TiV2NbO8 (No. 6), +2% biaxial strain in the (010) plane by HSE06 hybrid DFT → calculated Eg 0.00 eV
Ruddlesden–Popper Na2La2Ti3O10 by GGA-PBEsol → cell parameter a 3.829 Å, c lattice constant 28.48 Å, density 4.990 g/cm³, mean distance to the closest neighbouring atom 2.000 Å, shortest O nearest-neighbour distance 1.743 Å, maximum first-shell O–neighbour separation r_max 1.959 Å; vs measured: a = 3.836, c = 28.538 Å (powder XRD)